Q: What does optB86b-vdW give for a two-dimensional (2D) nanosheet of Cu1 O2 Sn1 (uniaxially strained in-plane by +0.8%, normal to a shortest lattice vector) (remark: doubtful)?
A: The DOS within ~0.2 eV of E_F is 0.260 states/eV per atom.

Task: estimate the rev-vdW-DF2 result for B6 Ba2 Ni1 O12 (R-3) (remark: doubtful).
Answer: m_h* (harmonic average over directions) 6.293 m₀

Q: What does LDA give for VMn2Al (Pm-3m) (remark: doubtful)?
A: The DOS within ~0.4 eV of E_F is 0.835 states/eV per atom and the largest on-site spin moment is 1.193 μB.
In the lab, VMn2Al (Fm-3m) shows an ordered moment of 1.5 μB (for Mn, give or take 0.3, by neutron diffraction).

Q: What does HSE06@PBE give for Mg1 O2 Pb1 (P4/nmm)?
A: The calculated band gap is 2.81 eV.

Task: estimate the PBEsol result for HfTi2W3N6 (P3m1).
Answer: heat of formation -1.04 eV atom⁻¹

Q: What does r2SCAN give for C3 Ta2 V1 (Immm) (biaxially strained by +2.4% in the (100) plane)?
A: The DOS within ~0.2 eV of E_F is 0.435 states/eV per atom.

Q: What does PBEsol give for TiSn3S8 (R-3m) (+0.75% biaxial strain in the (0001) plane)?
A: The unit-cell parameter a is 7.379 angstrom, the lattice parameter c is 17.15 angstrom, the mass per unit volume is 4.069 g/cc, the mean distance to the closest neighbouring atom is 2.499 angstrom, the shortest Sn–neighbor distance in the first coordination shell is 2.571 angstrom and the longest Sn bond length in the first coordination shell is 2.575 angstrom.

Task: estimate the PBEsol result for Ag1 Ni1 (Pm-3m).
Answer: heat of formation 0.30 eV atom⁻¹

Task: estimate the LDA result for Ag1 Al1 Cu1 (P3m1) (at a pressure of 3 GPa).
Answer: DOS within ~0.2 eV of E_F 0.292 states/eV per atom and average Fermi velocity 9.259 10⁵ m/s

Q: What does SevenNet-0 (machine-learned potential) give for Cs2CuAsF6 (P4/mmm)?
A: The mean atomic volume is 19.1 A^3/atom.

Task: estimate the PBE result for As1 P1 Ru1 (Pmn21).
Answer: unit-cell parameter a 2.953 angstrom, unit cell dimension b 5.325 angstrom, lattice parameter c 6.080 angstrom, mass per unit volume 7.189 g/cc, mean distance to the closest neighbouring atom 2.362 angstrom and shortest Ru–neighbor distance in the first coordination shell 2.348 angstrom
Experimentally, As1 P1 Ru1 (loellingite, Pnnm) has a density of 7.41 g/cm³ (298 K).

Q: What does Stillinger-Weber (force field) give for Zn2SeTe (P-4m2) (+1% uniaxial strain along [110])?
A: The mean atomic volume is 25.7 A^3/atom.